{"formula": "HfCo4Al8", "sg": "I4/mmm", "xc": "PBE", "net magnetic moment [μB/atom]": 0.00}
{"formula": "CuGaW2O8", "sg": "P2", "case": "-4.5% biaxial strain in (001), no Poisson relaxation", "xc": "PBE", "remark": "doubtful", "hole mass (harmonic mean over directions) [m_e]": 2.433}
{"formula": "TaSi4C5", "sg": "P3m1", "xc": "PBE", "density [g/cm³]": 5.202, "mean distance to the nearest neighbour [Å]": 1.922, "lattice constant a [Å]": 3.142, "lattice constant c [Å]": 13.19, "mean distance from the Ta site to its 4 nearest neighbours [Å]": 2.077}
{"formula": "Ba6MnCo3O12", "sg": "C2", "xc": "PBE+U", "formation energy [eV/atom]": -2.33}
{"formula": "CoRhPdSn", "sg": "F-43m", "case": "at 15 GPa", "xc": "PET-OMat-S (machine-learned potential)", "volume [Å³/atom]": 14.1}
{"formula": "BaCoSO", "sg": "Cmcm", "case": "under biaxial strain of -1% in the (100) plane", "xc": "PBEsol+U", "largest spin moment on one atom [μB]": 2.615, "measured": "unstrained BaCoSO (orthorhombic, BaZnSO type, Cmcm): ordered moment 3.017 μB (single crystal, for Co, 100 K, neutron Laue diffraction refinement)"}
{"formula": "Y2NAs", "sg": "P3m1", "xc": "PBE0@PBE", "calculated band gap [eV]": 2.54}
{"formula": "Ba2AuGaCl8", "sg": "P4mm", "xc": "LDA", "remark": "doubtful", "density of states within about 0.4 eV of the Fermi level [states/eV per atom]": 0.130}
{"formula": "NbNBr", "sg": "Pmn2_1", "case": "+0.5% strain applied along the [100] axis", "xc": "r2SCAN+D3(BJ)", "longest distance from N to its first shell of neighbours [Å]": 2.072, "mean transverse strain [%]": -0.144}
{"formula": "Ti2N2O", "sg": "Cmc2_1", "case": "under biaxial strain of -2% in the (100) plane", "xc": "PBEsol", "volume [Å³/atom]": 15.9}
{"formula": "MoSSe", "sg": "P-3m1", "case": "under biaxial strain of -3% in the (0001) plane", "xc": "MACE-MPA-0+D3(BJ) (machine-learned potential)", "volume [Å³/atom]": 18.2}
{"formula": "LiAsBr4", "sg": "C2/m", "xc": "PBE+D3(BJ)", "mean distance from the Li site to its 6 nearest neighbours [Å]": 2.692}
{"formula": "LiMgNiF6", "sg": "P-31c", "xc": "PBE+U", "net magnetic moment [μB/atom]": 0.33}
{"formula": "TaHfSe4", "sg": "P-6m2", "xc": "rev-vdW-DF2", "volume [Å³/atom]": 23.2}
{"formula": "Cu2FeSnS4", "sg": "I-42m", "case": "+1.5% strain applied along the [110] axis", "xc": "LDA", "volume [Å³/atom]": 18.8, "measured": "unstrained Cu2FeSnS4 (I-42m): volume 19.91 Å³/atom (diffraction)"}
{"formula": "WTiO4", "sg": "Cmmm", "case": "strained +2.4% in shear between [100] and [010]", "xc": "PET-OMAD-S (machine-learned potential)", "energy relative to the unstrained cell [meV/atom]": 0.608, "shear stress [GPa]": 0.925}
{"formula": "rocksalt VN", "xc": "PBE", "density [g/cm³]": 6.185, "mean distance to the nearest neighbour [Å]": 2.058, "lattice constant a [Å]": 4.116, "shortest distance from V to another atom [Å]": 2.058, "measured": "density 6.13 g/cm³ (face-centred cubic), a = 4.129 Å (fcc)"}
{"formula": "monoclinic BaBiO3", "sg": "C2/m", "case": "+1% uniaxial strain along [010]", "xc": "PBE+D3(BJ)", "calculated smallest direct gap [eV]": 1.096}
{"formula": "Li3AlAs2Mo2O14", "sg": "P-1", "case": "-1.2% strain applied along the [001] axis", "xc": "PBE", "energy relative to the unstrained cell [meV/atom]": 0.689, "uniaxial stress, positive in tension [GPa]": -1.317}
{"formula": "ZrTiGe2", "sg": "Amm2", "xc": "PET-MAD-S 1.6 (machine-learned potential)", "remark": "without LO-TO splitting", "highest zone-center phonon frequency [cm-1]": 266}
{"formula": "NiCu3", "sg": "R-3m", "case": "under biaxial strain of +1% in the (0001) plane", "xc": "CHGNet 0.3.0 (machine-learned potential)", "volume [Å³/atom]": 11.6}
{"formula": "InBAsSb", "sg": "R3m", "xc": "LDA", "density [g/cm³]": 6.558, "mean distance to the nearest neighbour [Å]": 2.275, "lattice constant a [Å]": 3.285, "lattice constant c [Å]": 26.20, "mean distance from the In site to its first shell of neighbours [Å]": 2.777}
{"formula": "SnZnSSe", "case": "free-standing 2D crystal, uniaxial ΔL/L0 = -2% along the in-plane direction orthogonal to a shortest lattice vector", "xc": "PW91", "remark": "doubtful", "ionization energy [eV]": 4.91}
{"formula": "MoRuSi", "sg": "F-43m", "xc": "PBEsol", "Drude plasma energy (mean over directions) [eV]": 1.822, "resistivity times mean free path, ρλ (mean over directions) [10⁻¹⁶ Ω m²]": 70.71, "shear modulus (Hill average) [GPa]": 80.58, "Young's modulus (Hill average) [GPa]": 216.4, "elastic constant C11 [GPa]": 307.1, "elastic constant C12 [GPa]": 190.4}
{"formula": "Mn2FeCo", "sg": "Pmm2", "xc": "MACE-MPA-0 (machine-learned potential)", "formation energy [eV/atom]": 0.01}
{"formula": "InGaSb2", "sg": "P3m1", "xc": "PET-OMAD-S (machine-learned potential)", "remark": "without LO-TO splitting", "highest zone-center phonon frequency [cm-1]": 196}
{"formula": "Al4TeSe2S", "sg": "P3m1", "xc": "PBE+D3(BJ)", "volume [Å³/atom]": 25.1}
{"formula": "cubic perovskite PbSnO3", "xc": "PBE", "calculated band gap [eV]": 1.03, "measured": "PbSnO3 (Fd-3m): band gap 2.8 eV (powder, UV-vis diffuse reflectance)"}
{"formula": "ThMoB4", "sg": "Cmmm", "xc": "SevenNet-0 (machine-learned potential)", "shear modulus (Hill average) [GPa]": 76.37, "Young's modulus (Hill average) [GPa]": 203.0, "Poisson's ratio (Hill average)": 0.329, "longitudinal speed of sound in a polycrystal [km/s]": 5.774, "transverse speed of sound in a polycrystal [km/s]": 2.915, "elastic Debye temperature [K]": 431.9}
{"formula": "cubic Mg2Sn", "xc": "PBEsol", "volume [Å³/atom]": 25.5, "measured": "volume 25.73 Å³/atom (diffraction)"}
{"formula": "Ti3VO8", "sg": "C2/m", "xc": "WC", "remark": "doubtful", "density of states within about 0.4 eV of the Fermi level [states/eV per atom]": 0.283, "spin polarisation near the Fermi level [%]": 84.98}
{"formula": "WSeTe", "case": "sheet, +1.2% biaxial strain in its plane", "xc": "PBEsol+SOC", "electron affinity [eV]": 3.81}